First-principles data

triclinic In2MoO5 in P1 was studied in r2SCAN+U, where its computed least direct gap equals 1.05 eV.
Within HSE06 hybrid DFT, tetragonal As4Ga2MgSi in I-42m is found to have a computed least direct gap of 1.61 eV.
WN2O7 in P-1 was studied in r2SCAN+rVV10, where its computed least direct gap equals 2.10 eV.
Within HSE06 hybrid DFT, tetragonal BaBrMgSb in P4/nmm is found to have a computed least direct gap of 1.53 eV and a computed band gap with spin-orbit coupling of 1.33 eV.
monoclinic LaN5Sr3W in P21/c was studied in r2SCAN meta-GGA, where its computed least direct gap equals 2.01 eV.
rhombohedral ordered CaTe0.2S0.8 in R-3m was studied in HSE06 hybrid DFT, where its computed least direct gap equals 2.78 eV.
Within HSE06 hybrid DFT, monoclinic F2INa15O18Sn4 in P2 is found to have a computed least direct gap of 1.95 eV and a computed band gap with spin-orbit coupling of 1.95 eV.
MgFe2O4 in Fd-3m was studied in r2SCAN meta-GGA, where its computed least direct gap equals 1.45 eV.
Within r2SCAN meta-GGA, monoclinic F6GaRh in C2/m is found to have a computed least direct gap of 1.63 eV.
orthorhombic FeGeSi in Cmce was studied in HSE06 hybrid DFT, where its computed least direct gap equals 1.33 eV and its computed band gap with spin-orbit coupling equals 1.33 eV.
Within r2SCAN+rVV10, Fr3KPt2BiSb3 in Pmn21 is found to have a computed least direct gap of 0.97 eV.
triclinic CrO5PtY in P-1 was studied in r2SCAN+U, where its computed least direct gap equals 0.77 eV.
monoclinic N15O3W10 in Cm was studied in HSE06 hybrid DFT, where its computed least direct gap equals 0.99 eV and its energy above competing phases equals 57 meV/atom.
Within r2SCAN+rVV10, GeTeS4 in Pbca is found to have a computed least direct gap of 2.18 eV.
triclinic BaF2MoO3 in P-1 was studied in HSE06 hybrid DFT, where its computed least direct gap equals 5.57 eV, its density equals 4.63 g/cm³ and its energy above competing phases equals 24 meV/atom.
Sc2SnO5 in Cmc21 was studied in r2SCAN+rVV10, where its computed least direct gap equals 4.12 eV.
monoclinic BCrO5V in C2/c was studied in HSE06 hybrid DFT, where its computed least direct gap equals 2.55 eV.
Within r2SCAN+U, SrY2NiO5 in P212121 is found to have a computed least direct gap of 2.55 eV.
Cs2HgS2 in C2/m was studied in HSE06 hybrid DFT, where its computed least direct gap equals 3.15 eV and its computed band gap with spin-orbit coupling equals 3.09 eV.
rhombohedral ordered Ga0.5Al1.5O3 in R-3 was studied in r2SCAN meta-GGA, where its computed least direct gap equals 5.87 eV. In the lab, Ga0.5Al1.5O3 (alloy, R-3c) shows a band gap of 7.88 eV (film, XPS energy-loss onset).
Within r2SCAN+rVV10, TiO2(CO2) in C2 is found to have a computed least direct gap of 2.73 eV.
Within HSE06 hybrid DFT, trigonal Br6CaCd2 in P-31m is found to have a computed least direct gap of 4.03 eV and a computed band gap with spin-orbit coupling of 3.91 eV.
Within HSE06 hybrid DFT, orthorhombic ClNSi in Pca21 is found to have a computed least direct gap of 7.00 eV.
hexagonal Mg3NSb in P63/mmc was studied in HSE06 hybrid DFT, where its computed least direct gap equals 2.14 eV and its computed band gap with spin-orbit coupling equals 1.50 eV. Experiment gives Mg3NSb (Pm-3m) a smallest direct gap of 1.3 eV (film, 295 K, optical absorption onset).
cubic CdGeLi2 in F-43m was studied in HSEsol, where its computed least direct gap equals 0.32 eV, its density equals 5.09 g/cm³ and its energy above competing phases equals -26 meV/atom.
rhombohedral BCsPb2Se4 in R3 was studied in HSE06 hybrid DFT, where its computed least direct gap equals 1.46 eV and its computed band gap with spin-orbit coupling equals 0.96 eV.
Within HSE06 hybrid DFT, Mg2SiO4 in Pnma is found to have a computed least direct gap of 6.01 eV. Measurements on Mg2SiO4 (Pnma) find a band gap of 8.4 eV (forsterite, single crystal).
tetragonal BaCdFP in P4/nmm was studied in HSE06 hybrid DFT, where its computed least direct gap equals 1.87 eV.
B2S3 in I213 was studied in HSE06 hybrid DFT, where its computed least direct gap equals 2.60 eV.
YFeSiO5 in C2/c was studied in HSE06 hybrid DFT, where its computed least direct gap equals 3.41 eV.
Within r2SCAN meta-GGA, monoclinic In2O3 in P21/c is found to have a computed least direct gap of 1.75 eV. Experiment gives In2O3 (cubic, Ia-3) a band gap of 2.8 eV.
BiGeS4 in C2/m was studied in r2SCAN+rVV10, where its computed least direct gap equals 1.46 eV.